Within SevenNet-0 (machine-learned potential), cubic perovskite cesium cadmium fluoride is found to have a volume per atom of 19.1 A^3/atom.
BeGa2P2S [P-6m2] was studied in PBE, where its near-Fermi-level density of states (DOS, window half-width ≈ 0.2 eV) equals 0.163 states/eV per atom.
Within PBE, Sc5AlN6 [C2/m] (-0.5% uniaxial strain parallel to [100]) (remark: doubtful: the gap is so narrow that the bands may be inverted) is found to have a reciprocal of the direction-averaged inverse hole effective mass of 0.340 m0.
ScBiO2Te [I4mm] was studied in MACE-MPA-0+D3(BJ) (machine-learned potential) (remark: without LO-TO splitting), where its maximum zone-center phonon frequency (no LO-TO splitting) equals 475 cm^-1.
KFeSe2 [C2/c] (-0.75% biaxial strain in the (001) plane) was studied in PBEsol (remark: doubtful: the gap is so narrow that the bands may be inverted), where its electron effective mass m* equals 2.06 m0.
nickel monosilicide (NiSi) [Pmmn] (+2.4% equibiaxial strain in (100)) was studied in PBEsol, where its longest Si–X distance (X = first-shell neighbor) equals 2.399 Å and its relative change in the (100) interplanar spacing equals -3.755 %.
Within r2SCAN, SnSi7 [P3m1] (+1% equibiaxial strain in (0001)) is found to have a lattice parameter a of 3.969 Å, a c lattice constant of 12.95 Å, a mass per unit volume of 2.964 g/cm3, a mean distance to the closest neighbouring atom of 2.389 Å, a minimum first-shell distance around Si of 2.355 Å and a longest Si–X distance (X = first-shell neighbor) of 2.591 Å.
Within PBE+D3(BJ), 3R-molybdenum disulfide [R3m] is found to have a volume per atom of 17.2 A^3/atom. Experiment gives it a volume of 17.68 Å³/atom (diffraction).
Within PBEsol, GaIn3O6 [Pm] is found to have an electron effective mass m* of 0.15 m0.
Within revPBE+D3(BJ), anti-CdCl2-type cesium oxide ((0001) plane strained biaxially by -2.25%, remaining dimensions unchanged) is found to have a reciprocal of the direction-averaged inverse hole effective mass of 2.071 m0, a ΔE vs. the undeformed cell of 4.163 meV per atom and an average in-plane stress (tensile positive) of -0.937 GPa.
Within WC, h-magnesium oxide is found to have a theoretical Eg of 3.05 eV. As measured, MgO (magnesia, Fm-3m) has a band gap of 7.8 eV.
Within PBE, Ga3P2N [Cc] (+2% uniaxial strain parallel to [100]) is found to have a theoretical Eg^dir of 0.964 eV.
Within MACE-MPA-0 (machine-learned potential), CuInSn2 [P-6m2] is found to have a volume per atom of 24.4 A^3/atom.
CsMnInF6 [Imma] was studied in PBE+U, where its ΔHf equals -2.98 eV per atom.
Within r2SCAN, SrZnF4 [Cmc21] is found to have an electron effective mass m* of 0.54 m0.
Within PBE+D3(BJ), W2MoReS8 [P3m1] is found to have a lattice parameter a of 3.148 Å, a c lattice constant of 24.05 Å, a mass per unit volume of 7.291 g/cm3, a mean distance to the closest neighbouring atom of 2.402 Å, a minimum first-shell distance around Re of 2.393 Å and a longest Re–X distance (X = first-shell neighbor) of 2.397 Å.
InAl7N8 [P4/mmm] (+2% equibiaxial strain in (001)) was studied in PET-MAD-S 1.6 (machine-learned potential), where its volume per atom equals 9.2 A^3/atom.
Sc4YN5 [I4/mmm] was studied in r2SCAN (remark: without LO-TO splitting), where its maximum zone-center phonon frequency (no LO-TO splitting) equals 665 cm^-1.
Within PBEsol, Ti2RuFeO6 [R3] (-2.25% uniaxial strain parallel to [11-20]) is found to have a volume per atom of 9.5 A^3/atom.
Within r2SCAN, Ga2GeSiO7 [Cm] is found to have a volume per atom of 11.0 A^3/atom.
zinc-blende aluminum arsenide ((001) plane strained biaxially by -3%, remaining dimensions unchanged) was studied in PET-OMat-S (machine-learned potential), where its min. optical phonon freq. at Γ (imag. as negative) equals 370.0 cm^-1.
Ag2CoAl [P4/mmm] (external pressure of 4 GPa) was studied in PBEsol, where its relative volume change equals -2.496 %.
indium arsenide (InAs) [Pa-3] was studied in r2SCAN, where its volume per atom equals 26.1 A^3/atom. Measurements on InAs (F-43m) find a volume of 27.79 Å³/atom (diffraction).
Within PBE, MnFeC2O6 [R-3] (+1.5% biaxial strain in the (0001) plane) is found to have a total magnetic moment per atom of 0.10 μB per atom.